Simulation summary

Compound  Space group  measured  Theory  Result
orthorhombic Zr5Sb  Cmmm  -  r2SCAN  computed E_gap 0.00 eV
tetragonal Au2CeSi2  I4/mmm  a = 4.301, c = 10.212 Å (diffraction)  PBEsol  cell parameter a 4.262 Å; unit-cell parameter c 10.14 Å; mass density 10.64 g cm⁻³; average distance from each atom to its closest neighbor 2.584 Å